Crystal & Symmetry & System & Functional & Remark & Result & experiment \\
\hline
tetragonal perovskite SrHfO$_3$ & - & +1.5% strain along [110], no Poisson relaxation & GLLB-SC & - & conduction-band effective mass 0.68 m₀ & - \\
tetragonal Ga2 Li1 Sc4 Zn1 & #123 & - & vdW-DF & - & calculated bandgap 0.00 eV & - \\
orthorhombic ordered HgSe$_{0.8}$Te$_{0.2}$ & #71 & lattice parameters set to Sn$_5$Se$_4$Te values & vdW-DF2 & - & calculated bandgap 0.00 eV & - \\
Cu2HgGeS3Se & Cm & - & PET-OMAD-S (machine-learned potential) & - & shear modulus (VRH average) 24.31 GPa; Hill-averaged Young's modulus 65.55 GPa; Hill-averaged Poisson ratio 0.348; longitudinal sound speed in the polycrystalline material 4.203 km s⁻¹; polycrystalline transverse sound velocity 2.028 km s⁻¹; Debye temperature from elastic constants 249.2 K & - \\
kyanite (Al$_2$SiO$_5$) & - & (100) biaxial strain, ε$_∥$ = -3.6%, ε$_⊥$ = 0 & PBEsol & - & conduction-band effective mass 0.42 m₀ & - \\
tetragonal Al1 Na1 Se4 Si1 & #82 & - & PBEsol & - & calculated direct band gap 2.645 eV & - \\
trigonal ordered Cd$_{0.375}$Zn$_{0.625}$S$_{0.5}$Se$_{0.5}$ & #156 & - & HSE06 & - & enthalpy of formation -0.83 eV atom⁻¹ & - \\
tetragonal Al4 Pd5 Y1 & #123 & - & PBEsol & - & volume 15.2 A^3/atom & - \\
cubic V$_3$Si & - & - & PET-OMat-S (machine-learned potential) & - & bulk modulus B$_0$ 173 GPa & bulk modulus = 171 GPa (300 K) \\
hexagonal Cs1 P1 Zn1 & #187 & - & PET-MAD-S 1.6 (machine-learned potential) & without LO-TO splitting & highest-frequency Γ mode without LO–TO splitting 304 1/cm & - \\
orthorhombic F3 I1 Pd1 Rb2 & #38 & - & HSE06 & - & enthalpy of formation -2.02 eV atom⁻¹ & - \\
tetragonal Ge4 Pt3 Sr2 Zn1 & #115 & - & r2SCAN & - & volume 19.8 A^3/atom & - \\
Lu3Co2Zn & P4/mmm & - & r2SCAN & - & enthalpy of formation -0.30 eV atom⁻¹ & - \\
monoclinic Ca1 In2 O6 Si1 & #9 & - & r2SCAN & doubtful & hole conductivity effective mass (directional harmonic mean) 2.459 m₀ & - \\
tetragonal Li1 Na1 Te2 Zn1 & #119 & - & PBEsol & without LO-TO splitting & highest-frequency Γ mode without LO–TO splitting 346 1/cm & - \\
orthorhombic ordered CaS$_{0.25}$Se$_{0.75}$ & #65 & - & PBEsol & - & enthalpy of formation -2.08 eV atom⁻¹ & - \\